DFT results

AlGa2LuS6 (space group R3) by DFT-LDA => cell volume per atom 18.6 Å3/atom
Fe2NbZr (space group Amm2) by PET-OMat-S (machine-learned potential) (remark: doubtful: it relaxed to a cell whose proportions differ from the given one's by over 8%) => cell volume per atom 15.5 Å3/atom
Ga3PAs2 (space group Pmm2), (100) plane strained biaxially by +2% by DFT (PBEsol) => cell volume per atom 22.4 Å3/atom
zinc-blende BP (space group F-43m), -1.5% uniaxial strain along [111] by PBE+D3 => cell volume per atom 11.6 Å3/atom; vs experiment: unstrained BP (F-43m): volume = 11.77 Å³/atom (diffraction)
Pb5C3Ge2 (space group R3m) by DFT (PBE) => cell volume per atom 24.0 Å3/atom
La2BeSb2Se (space group P-6m2) by r2SCAN+rVV10 => cell volume per atom 35.8 Å3/atom
WS3 (space group P4/ncc) by PET-OMat-S (machine-learned potential) (remark: doubtful: it relaxed to a cell whose proportions differ from the given one's by over 8%) => cell volume per atom 27.9 Å3/atom
In5P3As2 (space group R3m), external pressure of 1.5 GPa by PET-MAD-S 1.6 (machine-learned potential) => cell volume per atom 26.2 Å3/atom
MoZrHf2C4 (space group C2/m) by SevenNet-0 (machine-learned potential) => cell volume per atom 12.1 Å3/atom
Sc2In2YN5 (space group R3m) by DFT (PBEsol) => cell volume per atom 12.3 Å3/atom
YSc2Ga3N6 (space group Cm) by PET-OMat-S+D3(BJ) (machine-learned potential) => cell volume per atom 11.1 Å3/atom
Zr3TiZn8 (space group R3m), +2.25% uniaxial strain along [0001] by CHGNet 0.3.0 (machine-learned potential) => cell volume per atom 16.6 Å3/atom
InB2As3 (space group Fmm2) by rVV10 => cell volume per atom 22.2 Å3/atom
sinoite (Si2N2O), uniaxial strain ∥ [001]: -1% by PBEsol+D3(BJ) => cell volume per atom 11.5 Å3/atom; vs experiment: unstrained Si2N2O (Cmc21): volume = 11.81 Å³/atom (diffraction)
GaScMgO4 (space group R3m) by PET-OMat-S (machine-learned potential) => cell volume per atom 11.6 Å3/atom
Nb4Mn2Si5 (space group Ibam) by DFT (PBE) => cell volume per atom 14.5 Å3/atom
Ta2ZrSi6 (space group C222), (010) plane strained biaxially by -0.8% by SevenNet-l3i5 (machine-learned potential) => cell volume per atom 15.1 Å3/atom
Sb2Te3 (space group R-3m), external pressure of 3 GPa by CHGNet 0.3.0+D3(BJ) (machine-learned potential) => cell volume per atom 29.6 Å3/atom; vs experiment: Sb2Te3 (R-3m) at ambient pressure: volume = 31.97 Å³/atom (302 K, diffraction)
HfW2Si6 (space group C2/m) by DFT (PBEsol) => cell volume per atom 14.3 Å3/atom
RbMgHBr2 (space group Pmmm) by DFT (PBEsol) => cell volume per atom 23.9 Å3/atom
BaTiSe2H2 (space group Pmm2) by DFT (PBE) => cell volume per atom 17.2 Å3/atom
wurtzite InSb (space group P63mc) by PBE+D3(BJ) => cell volume per atom 35.0 Å3/atom; vs experiment: InSb (F-43m): volume = 34.12 Å³/atom (diffraction)
Ni3Pt4Fe (space group P4mm) by PET-OMat-S (machine-learned potential) => cell volume per atom 13.3 Å3/atom
cubic SrHfO3 (space group Pm-3m), at 4.5 GPa by rSCAN => cell volume per atom 13.5 Å3/atom
AlIn5As6 (space group P-4m2), external pressure of 6 GPa by DFT (PBEsol) => cell volume per atom 25.0 Å3/atom
SnSrSe2 (space group Fd-3m) by DFT (PBE) => cell volume per atom 30.0 Å3/atom
Mo4SSeTe6 (space group P3m1), (10-10) plane strained biaxially by +3% by rev-vdW-DF2 => cell volume per atom 24.9 Å3/atom
MoVSe4 (space group P21/m) by PBE+D3(BJ) => cell volume per atom 19.8 Å3/atom
Nb2TaPdSi4 (space group Pm) by rev-vdW-DF2 => cell volume per atom 15.4 Å3/atom
CdSnSeTe (space group P4mm) by DFT (PBE) => cell volume per atom 28.6 Å3/atom
Sn3NbS8 (space group Cmmm), external pressure of 1.5 GPa by DFT (PBEsol) => cell volume per atom 21.1 Å3/atom
TiZnCu2S4 (space group Pmn21) by MACE-MPA-0 (machine-learned potential) => cell volume per atom 19.6 Å3/atom